Calculations on CsLaS<sub>2</sub> (space group R-3m) with r2SCAN+rVV10 yield an energy above the hull (EAH) of 0.0 meV atom⁻¹, a cohesive energy (E<sub>coh</sub>) of 4.98 eV atom⁻¹ and a ρ<sub>calc</sub> of 4.32 g/cm³.
With r2SCAN, we obtain for HfGe(BO<sub>3</sub>)<sub>2</sub> (space group R-3) an energy above the hull (EAH) of 149 meV atom⁻¹, a cohesive energy (E<sub>coh</sub>) of 6.52 eV atom⁻¹, a ρ<sub>calc</sub> of 5.50 g/cm³ and a spin-orbit-corrected formation energy per atom of -2.554 eV atom⁻¹.
Calculations on La<sub>2</sub>ZrS<sub>5</sub> (space group Pnma) with HSE06 + spin-orbit coupling yield a thermopower of the undoped material at 900 K assuming DOS-proportional scattering of -130 μV K⁻¹.
With r2SCAN+U and HSE06, we obtain for Sr2MnSi2O7 (space group P-421m) a second-order elastic constant C<sub>11</sub> of 145 GPa, a second-order elastic constant C<sub>12</sub> of 82.7 GPa, a second-order elastic constant C<sub>13</sub> of 57.9 GPa, a second-order elastic constant C<sub>33</sub> of 138 GPa, a second-order elastic constant C<sub>44</sub> of 35.5 GPa and a second-order elastic constant C<sub>66</sub> of 47.9 GPa.
Calculations on RbVP<sub>2</sub>S<sub>7</sub> (space group C2) (evaluated at temperature T = 600 K) with r2SCAN+rVV10 yield a force from third-order IFCs as % of that from second-order IFCs at classical thermal displacements of 24, a four-phonon scattering as a percentage of all scattering of heat-carrying phonons of 34 and a coherence contribution to lattice thermal conductivity in percent of 51.
Calculations on electron transport in alpha-Na<sub>2</sub>S<sub>2</sub> with r2SCAN + spin-orbit coupling (remark: The undoped crystal's own electrons and holes change the coefficient by 10 μV/K or more up to 10¹⁸ per cm³ at 900 K, and the second set's often at heavier doping and lower temperature too. Those values hang on the gap, and on giving electrons and holes the same relaxation time. r2SCAN usually makes a gap too narrow. HSE06 gives these bands a gap of 1.89 eV) yield a Seebeck coefficient (1e+18 cm⁻³ doping, 600 K) of -647 μV K⁻¹, a Seebeck coefficient (1e+19 cm⁻³ doping, 600 K) of -450 μV K⁻¹, a Seebeck coefficient (1e+20 cm⁻³ doping, 600 K) of -265 μV K⁻¹ and a Seebeck coefficient (1e+21 cm⁻³ doping, 600 K) of -123 μV K⁻¹.
With HSE06 + spin-orbit coupling, we obtain for electron transport in Sc<sub>4</sub>GeTe<sub>4</sub> (space group C2/m) a Seebeck coefficient (1e+18 cm⁻³ doping, 600 K) of -31 μV K⁻¹, a Seebeck coefficient (1e+19 cm⁻³ doping, 600 K) of -33 μV K⁻¹, a Seebeck coefficient (1e+20 cm⁻³ doping, 600 K) of -42 μV K⁻¹ and a Seebeck coefficient (1e+21 cm⁻³ doping, 600 K) of -44 μV K⁻¹.
With r2SCAN, we obtain for BaZn(CO<sub>3</sub>)F<sub>2</sub> (space group P6<sub>3</sub>/m) an rms vibrational amplitude of oxygen in the c direction at 298 K of 0.125 Å, an O RMS displacement ⊥ c at 298 K of 0.086 Å, an rms vibrational amplitude of fluorine in the c direction at 298 K of 0.102 Å and a F RMS displacement ⊥ c at 298 K of 0.128 Å.
With r2SCAN+rVV10, we obtain for Al2Se5 (space group C2/m) an energy above the hull (EAH) of 36 meV atom⁻¹, a cohesive energy (E<sub>coh</sub>) of 3.68 eV atom⁻¹ and a ρ<sub>calc</sub> of 4.27 g/cm³.
With r2SCAN, we obtain for Tm<sub>2</sub>NiAs<sub>2</sub> (space group P6<sub>3</sub>/mmc) a V/N of 19.7 Å³ per atom. Experiment gives it a volume of 19.85 Å³/atom (diffraction).
With r2SCAN + spin-orbit coupling, we obtain for free holes in MgIn<sub>2</sub>SnAs<sub>4</sub> (space group I-42m) (remark: The undoped crystal's own electrons and holes change the coefficient by 10 μV/K or more up to 10¹⁸ per cm³ at 600 K and up to 10¹⁹ at 900 K, and the second set's often at heavier doping and lower temperature too. Those values hang on the gap, and on giving electrons and holes the same relaxation time. r2SCAN usually makes a gap too narrow. HSE06 gives these bands a gap of 0.85 eV) a Seebeck coefficient (1e+18 cm⁻³ doping, 600 K) of 573 μV K⁻¹, a Seebeck coefficient (1e+19 cm⁻³ doping, 600 K) of 389 μV K⁻¹, a Seebeck coefficient (1e+20 cm⁻³ doping, 600 K) of 208 μV K⁻¹ and a Seebeck coefficient (1e+21 cm⁻³ doping, 600 K) of 87 μV K⁻¹.
Calculations on YbAg<sub>2</sub>Si<sub>2</sub> (space group I4/mmm) with r2SCAN yield a highest phonon energy ħω_max of 60 meV.